ZrNbSi (zirconium niobium silicide) [Pnma], (110)-oriented surface by r2SCAN → work function φ 3.80 eV
ScZrTa₃C₅ (scandium zirconium tantalum carbide) [I4mm], (112)-oriented surface by r2SCAN → surface formation energy 1.88 J m-2
MgB2O4 [C2/c] by G0W0 with the Bethe-Salpeter equation (from r²SCAN) (remark: estimated for the indirect exciton, with the direct one at 9.93 eV) → computed optical gap E_opt from G_0W_0 plus the Bethe-Salpeter equation 9.68 eV
VSCl [C2/m], (100) surface by r²SCAN+rVV10 → VBM depth below vacuum 5.79 eV
Cs2BaI4 [R-3], (11-20) surface by r2SCAN → surface formation energy 0.10 J m-2
Mo₂Si₂O₇ [C2/m] by r²SCANh → heat of formation -2.41 eV atom⁻¹
ThN (thorium nitride) [P6₃/mmc] by r2SCAN → volume per atom 17.5 Å³/atom [experiment: ThN (Fm-3m): volume = 17.01 Å³/atom (diffraction)]
MnRhZrO5 [P21/c] by r²SCAN+U → mass per unit volume 6.27 g/cc, energy relative to competing phases 29 meV per atom
Ti-Nb-Mn-Al compound Ti₃NbMn₆Al₂ [P3m1], element: Al, hole: whole by r²SCAN, with a whole hole → full-core-hole (FCH) Al 1s photoabsorption cross section at the lowest-energy peak 0.078 Mb
NiO [P63/mmc] by HSE06 → mean AM spin splitting at the HSE06 level 0.105 eV
CuMnO3 [P1] by r²SCAN+U → largest atom-resolved magnetic moment 2.60 μB, magnetization 0.50 T, min(E_non-FM) − EFM -65 meV per magnetic atom
Y₃SnAs₂ (yttrium tin arsenide) [P-3m1] by r2SCAN → mass per unit volume 5.63 g/cc, energy relative to competing phases 54 meV per atom, cohesive energy 5.00 eV atom⁻¹, density of states at the Fermi level 0.23 per eV per atom